Simulation summary

Q: What does revPBE give for hexagonal ReB2 (No. 194)?
A: The longitudinal elastic wave velocity is 7.45 km s⁻¹, the S-wave velocity VS is 4.65 km s⁻¹ and the T_Debye is 721 K.
When it is measured, the Debye temperature is 731 K (hexagonal ReB2 type, 295 K, from elastic constants, resonant ultrasound spectroscopy).

Q: What does LDA give for TiRh3 (Pm-3m)?
A: The longitudinal elastic wave velocity is 6.60 km s⁻¹, the S-wave velocity VS is 3.70 km s⁻¹ and the T_Debye is 512 K.
In experiments on TiRh3 (Pm-3m), the Debye temperature is 526 K (calorimetric).

Task: estimate the optB88-vdW result for shandite Co3Sn2S2.
Answer: longitudinal elastic wave velocity 4.95 km s⁻¹, S-wave velocity VS 2.77 km s⁻¹ and T_Debye 364 K

Q: What does MS2 give for Au?
A: The longitudinal elastic wave velocity is 3.31 km s⁻¹, the S-wave velocity VS is 1.15 km s⁻¹ and the T_Debye is 150 K.
In experiments on it, the longitudinal speed of sound is 3.24 km/s (approximate), the transverse speed of sound is 1.2 km/s (approximate) and the Debye temperature is 175 K (from electrical resistivity).

Q: What does revPBE give for LaIn3 (No. 221)?
A: The longitudinal elastic wave velocity is 3.34 km s⁻¹, the S-wave velocity VS is 1.87 km s⁻¹ and the T_Debye is 203 K.
When it is measured, the Debye temperature is 168.5 K (calorimetric, from lattice specific heat above 20 K).

Task: estimate the SCAN result for KAl3(SO4)2(OH)6 (No. 166).
Answer: longitudinal elastic wave velocity 7.02 km s⁻¹, S-wave velocity VS 4.34 km s⁻¹ and T_Debye 667 K

Task: estimate the RPBE result for Li2MoO4 (No. 148).
Answer: longitudinal elastic wave velocity 4.73 km s⁻¹, S-wave velocity VS 2.56 km s⁻¹ and T_Debye 345 K

Q: What does revPBE+D3 give for Ni2NbSn (Fm-3m)?
A: The longitudinal elastic wave velocity is 5.14 km s⁻¹, the S-wave velocity VS is 2.20 km s⁻¹ and the T_Debye is 292 K.
Measurements on Ni2NbSn (Fm-3m) find a Debye temperature of 208 K (Heusler).

Q: What does PBE give for Ni3TeO6 (No. 146)?
A: The longitudinal elastic wave velocity is 6.43 km s⁻¹, the S-wave velocity VS is 3.36 km s⁻¹ and the T_Debye is 509 K.

Q: What does vdW-DF3-opt2 give for LaAu2Ge2 (No. 139)?
A: The longitudinal elastic wave velocity is 3.54 km s⁻¹, the S-wave velocity VS is 1.71 km s⁻¹ and the T_Debye is 207 K.

Task: estimate the BLYP result for YNiC2 (No. 38).
Answer: longitudinal elastic wave velocity 6.68 km s⁻¹, S-wave velocity VS 3.84 km s⁻¹ and T_Debye 539 K
Experimentally, YNiC2 (Cm) has a Debye temperature of 582 K (calorimetric, relaxation calorimetry).

Task: estimate the BLYP result for Al.
Answer: longitudinal elastic wave velocity 5.24 km s⁻¹, S-wave velocity VS 2.16 km s⁻¹ and T_Debye 281 K
When it is measured, the longitudinal speed of sound is 6260 m/s (from measured elastic properties), the transverse speed of sound is 3.04 km/s (approximate) and the Debye temperature is 375 K.

Q: What does optB88-vdW give for marcasite-type FeSe2?
A: The longitudinal elastic wave velocity is 5.83 km s⁻¹, the S-wave velocity VS is 3.59 km s⁻¹ and the T_Debye is 458 K.
Experimentally, it has a Debye temperature of 366 K (calorimetric, low-temperature limit).

Q: What does RPBE give for Na (No. 229)?
A: The longitudinal elastic wave velocity is 3.30 km s⁻¹, the S-wave velocity VS is 1.63 km s⁻¹ and the T_Debye is 147 K.
Experiment gives it a longitudinal speed of sound of 3310 m/s, or 3.31 km/s (bcc), a transverse speed of sound of 1620 m/s and a Debye temperature of 159 K (calorimetric, specific heat).

Q: What does vdW-DF2 give for huntite-type YAl3(BO3)4?
A: The longitudinal elastic wave velocity is 9.11 km s⁻¹, the S-wave velocity VS is 4.93 km s⁻¹ and the T_Debye is 767 K.
In the lab, it shows a Debye temperature of 820 K (calorimetric, approximate value, from 1.5-25 K data, specific heat).

Q: What does PBEsol give for Ba2BiFeS5 (No. 62)?
A: The longitudinal elastic wave velocity is 3.43 km s⁻¹, the S-wave velocity VS is 1.95 km s⁻¹ and the T_Debye is 216 K.